Ce3Ni6Si2 (Im-3m): calculated and measured properties

Volume
- measured: 15.80 Å³/atom (diffraction)
- calculated, DFT-r2SCAN: 15.33 Å³/atom